MoSi2-type OsAl₂, +0.8% biaxial strain in the (001) plane by PBEsol -> average volume per atom 13.9 Å^3/atom
orthorhombic ZrSi₂O₆ (C222) by PBEsol -> average volume per atom 17.1 Å^3/atom
monoclinic YAl₃O₆ (C2/m) by MACE-MPA-0 (machine-learned potential) -> average volume per atom 11.7 Å^3/atom
orthorhombic WMoO₆ (Cmm2), started as Cmm2 (form 1) by PBEsol -> average volume per atom 14.0 Å^3/atom
rock-salt titanium mononitride (Fm-3m), +2.25% biaxial strain in the (001) plane by revTPSS -> average volume per atom 9.9 Å^3/atom; vs experimental value: unstrained TiN (Fm-3m): volume 9.49 Å³/atom (diffraction)
hexagonal KLiTe₂ (P6₃/mmc) by PBEsol -> average volume per atom 34.0 Å^3/atom
orthorhombic MgTiGeO₅ (Amm2), +1.5% biaxial strain in the (100) plane by PET-OMat-S (machine-learned potential) -> average volume per atom 11.6 Å^3/atom
TaW3 (Fm-3m) by EAM (force field) -> average volume per atom 16.3 Å^3/atom
CoNi4Pd5 (P-6m2) by PET-OMat-S (machine-learned potential) -> average volume per atom 13.3 Å^3/atom
purple plague (AuAl₂) (Fm-3m), at 3 GPa by EAM (force field) -> average volume per atom 19.0 Å^3/atom; vs experimental value: AuAl2 (Fm-3m) at ambient pressure: volume 18.00 Å³/atom (diffraction)
hexagonal cobalt monosilicide (CoSi) (P6₃/mmc), started as NiAs type by PBEsol -> average volume per atom 12.0 Å^3/atom
chalcopyrite copper gallium disulfide by CHGNet 0.3.0 (machine-learned potential) -> average volume per atom 19.1 Å^3/atom; vs experimental value: volume 18.75 Å³/atom (diffraction)